We ran r2SCAN+U+rVV10 on monoclinic VB2O4 (space group No. 14) and found that its ΔH_f is -2.49 eV/atom.
We ran DFT-r2SCAN on orthorhombic KAuSn (space group No. 62) and found that its ΔH_f is -0.35 eV/atom.
We ran DFT-r2SCAN on monoclinic Ba4Rh3C5 (space group No. 12) and found that its ΔH_f is -0.20 eV/atom.
When Cu2MgBr4 (space group I-42m) is calculated with DFT-HSE06, the ΔH_f is -0.97 eV/atom.
We ran r2SCAN+rVV10 on monoclinic BiTeO4 (space group No. 9) and found that its ΔH_f is -1.30 eV/atom.
We ran DFT-r2SCAN on tetragonal Hf2Au (space group No. 139) and found that its ΔH_f is -0.46 eV/atom.
When trigonal FeAl2S4 (space group No. 164) is calculated with r2SCAN+rVV10, the ΔH_f is -1.01 eV/atom.
When trigonal ZrTeS (space group No. 164) is calculated with rev-vdW-DF2, the ΔH_f is -1.24 eV/atom.
When tetragonal Hf4CN (space group No. 109) is calculated with r2SCAN+rVV10, the ΔH_f is -1.08 eV/atom.
When rhombohedral Hf2ZrN2 (space group No. 166) is calculated with DFT-r2SCAN, the ΔH_f is -1.63 eV/atom.
We ran DFT-r2SCAN on orthorhombic Nb2Sb24O41 (space group No. 16) and found that its ΔH_f is -1.46 eV/atom.
We ran r2SCAN+U on orthorhombic Fe2Al2Sb2O9 (space group No. 55) and found that its ΔH_f is -2.17 eV/atom.
When Sc5Mo2C7 (space group Cmmm) is calculated with DFT-r2SCAN, the ΔH_f is -0.56 eV/atom.
When orthorhombic InGeAs (space group No. 44) is calculated with r2SCAN+rVV10, the ΔH_f is -0.17 eV/atom.
When trigonal NaZr3Te6 (space group No. 164) is calculated with DFT-r2SCAN, the ΔH_f is -1.09 eV/atom.
We ran DFT-r2SCAN on monoclinic RbCr3S5 (space group No. 12) and found that its ΔH_f is -1.18 eV/atom.
When Nd2O2S (space group P-3m1) is calculated with DFT-HSE06, the ΔH_f is -3.24 eV/atom. As measured, it has a formation enthalpy of -1734 kJ/mol, or -3.594 eV/atom (powder, average of compiled experimental values).
When tetragonal Li2MgSiTe4 (space group No. 121) is calculated with DFT-HSE06, the ΔH_f is -0.74 eV/atom.
When orthorhombic Sc4BS3 (space group No. 65) is calculated with DFT-r2SCAN, the ΔH_f is -1.79 eV/atom.
When tetragonal ZrMo2N (space group No. 129) is calculated with DFT-r2SCAN, the ΔH_f is -0.94 eV/atom.
We ran DFT-r2SCAN on hexagonal Mn3N (space group No. 182) and found that its ΔH_f is -0.33 eV/atom. As measured, Mn3N (phase not stated) has a formation enthalpy of -31.2 kcal/mol (298 K).
We ran DFT-r2SCAN on Y2Pd2Al (space group Immm) and found that its ΔH_f is -0.89 eV/atom.
When triclinic Zr15VO32 (space group No. 1) is calculated with DFT-r2SCAN, the ΔH_f is -3.65 eV/atom.
We ran DFT-HSE06 on monoclinic Bi4ZnO9 (space group No. 13) and found that its ΔH_f is -0.93 eV/atom.
We ran DFT-r2SCAN on tetragonal Zr4CoGa (space group No. 124) (no spin) and found that its ΔH_f is -0.32 eV/atom.
We ran r2SCANh on delafossite AgInO2 (space group R-3m) and found that its ΔH_f is -1.24 eV/atom.
When tetragonal Tl2BeSnTe4 (space group No. 121) is calculated with r2SCAN+rVV10, the ΔH_f is -0.33 eV/atom.
We ran HSE06+D3 on Zn2GaO2N (space group Cmc21) and found that its ΔH_f is -1.23 eV/atom.
When Nd3AgSiSe7 (space group P63) is calculated with DFT-r2SCAN, the ΔH_f is -1.57 eV/atom.
We ran HSEsol on LiGaGe2Se6 (space group Cc) and found that its ΔH_f is -0.60 eV/atom.
When rhombohedral Cu3Si2 (space group No. 166) is calculated with DFT-r2SCAN, the ΔH_f is 0.12 eV/atom.
When hexagonal BaAuSi (space group No. 187) is calculated with DFT-r2SCAN, the ΔH_f is -0.66 eV/atom.